DFT results

1. Sc2HfH6 (space group P-3m1): r2SCAN+D4 shear modulus 73 GPa, E 183 GPa
2. MgSb2O4 (space group P42/mbc), temperature: 900, bands: hse06, carriers: holes, doping: 19: strained cells' stresses (r2SCAN) P-wave modulus (AMSET input) 91 GPa
3. Al2S3 (space group Pnma): DFT (r2SCAN) shear modulus 27 GPa, E 68 GPa
4. Ca5Pb3Zr8O24 (space group R3): DFT (r2SCAN) lattice thermal conductivity κa at room temperature from r2SCAN BTE calculations 2.24 W m⁻¹ K⁻¹, b-axis κl at room temperature obtained by solving the BTE with the r²SCAN functional 2.24 W m⁻¹ K⁻¹, lattice contribution to the c-axis thermal conductivity at room temperature from Boltzmann transport theory at the r2SCAN level 1.86 W m⁻¹ K⁻¹, phonon mean free path at 50% cumulative lattice thermal conductivity at room temperature (BTE, r2SCAN) 60.6 nm, isotope-pure κph at room temperature, averaged over directions (BTE, r2SCAN) 2.12 W m⁻¹ K⁻¹, relative weight of four-phonon processes in the scattering of heat-conducting phonons at room temperature (r2SCAN Boltzmann transport) 13.7 %
5. GaO (space group Aea2): DFT (r2SCAN) ΔEf -1.76 eV/atom
6. NaSbSeS (space group Cc): r2SCAN+rVV10 bulk modulus K 21 GPa
7. YMg9 (space group R-3m): DFT (r2SCAN) bulk modulus K 37 GPa
8. LuHf3NiRh3Bi4 (space group R3m): r2SCAN+rVV10 magnetic moment 0.00 μ_B/atom
9. TiW6Re3 (space group R-3m): r2SCAN, for the best-conducting or the mean polarisation (remark: above a zero of ε1 at 0.42 eV that is too damped to count) lowest plasmon excitation energy (polarization-averaged or polarized along the best-conducting direction) 16.17 eV
10. Y2Zn17 (space group R-3m): DFT (r2SCAN) cell volume per atom 15.4 Å³/atom; vs expt.: volume = 16.07 Å³/atom (diffraction)
11. ordered HfSe0.25S0.75 (space group P-6m2): DFT (r2SCAN) shear modulus 95 GPa, E 237 GPa
12. Hf3Ti2TaN6 (space group P63/mmc): DFT (r2SCAN) magnetic moment 0.00 μ_B/atom
13. Bi3NbO7 (001) surface (space group P-1): DFT (r2SCAN) surface formation energy 0.60 J/m²
14. FeSb2 (space group Pnnm): DFT (r2SCAN) cell volume per atom 21.1 Å³/atom; vs expt.: volume = 20.32 Å³/atom (diffraction)
15. LiRuP (space group P4/nmm): isotropic Eliashberg theory in r2SCAN Tc (iso. Eliashberg, r2SCAN) 0.0 K
16. Mg3NiO4 (space group Pm-3m), temperature: 300, grain: 20: hybrid DFT (HSE06) (remark: without scattering by spins) lattice thermal conductivity along the most conductive direction at room temperature from the Boltzmann transport equation with HSE06 38.85 W m⁻¹ K⁻¹, direction-averaged LTC in the isotopically pure limit at room temperature (phonon BTE at the HSE06 level) 40.86 W m⁻¹ K⁻¹, lattice thermal conductivity along the a axis at room temperature from the Boltzmann transport equation with HSE06 38.85 W m⁻¹ K⁻¹, HSE06-BTE κl ∥ b at room temperature 38.85 W m⁻¹ K⁻¹, c-axis lattice thermal conductivity at room temperature from the Boltzmann transport equation with HSE06 38.85 W m⁻¹ K⁻¹
17. SrSn2Bi2 (space group R-3m): r2SCAN+rVV10 cell volume per atom 33.7 Å³/atom
18. beta-Na2S2 (space group P63/mmc): r2SCAN+rVV10 calculated minimum vertical gap between the valence and conduction bands 1.58 eV
19. NH4In4I5 (space group P-4): DFT (r2SCAN) pressure dependence of the mean index of refraction d⟨n⟩/dP 144.20 10⁻³ per GPa, max. stress optical coefficient (SOC) 220.41 per TPa, largest longitudinal-mode acousto-optic figure of merit 1018.55 10⁻¹⁵ s³/kg, largest Brillouin scattering figure of merit n⁷p²/ρv 4682.4 10⁻⁹ m² s/kg
20. Zn4GeO6 (space group I-42d): hybrid DFT (HSE06) calculated minimum vertical gap between the valence and conduction bands 3.30 eV, calculated band gap including spin-orbit coupling 3.29 eV, ρ_calc 5.13 g cm⁻³, signed distance to the hull of all other phases (positive above) 51 meV per atom
21. Bi2SnSe4 (space group R-3m): HSE06 with spin-orbit coupling HSE06 band gap including spin–orbit coupling 0.07 eV, E_inv (HSE06, negative for inverted bands) -0.07 eV, topological bandgap Eg,topo (HSE06) 0.07 eV
22. KCuO2 (space group Pmmm), temperature: 300: Boltzmann equation in r2SCAN+U orientation-averaged phonon thermal conductivity at room temperature from r²SCAN+U Boltzmann transport calculations 13.14 W m⁻¹ K⁻¹, smallest principal value of the r2SCAN+U lattice thermal conductivity tensor at room temperature 3.61 W m⁻¹ K⁻¹, ratio of the largest to the smallest principal lattice thermal conductivity at room temperature in r2SCAN with a Hubbard U correction 8.5, average frequency-normalised phonon broadening at room temperature at the r2SCAN+U level 2.2 %, relative contribution of phonon coherences to the lattice thermal conductivity at room temperature (BTE, r2SCAN+U) 1.89 %
23. Co2NbSn (space group Fm-3m): DFT (r2SCAN) largest local moment 1.45 μ_B, magnetic polarization J 0.60 T, absolute spin polarisation at the Fermi level 93 %, lowest energy among non-FM spin configurations, referenced to FM 84.8 meV per magnetic atom; vs expt.: saturation moment per atom = 0.13 μB (L2_1)
24. Li3LuAt6 (space group C2/m), wavelength: 193: HSE06 with independent particles optical absorption coefficient at 193 nm (HSE06 bands) 104.44 per μm, ε∞ (HSE06-IPA) 4.80, Abbe number νd calculated with HSE06 bands 16.1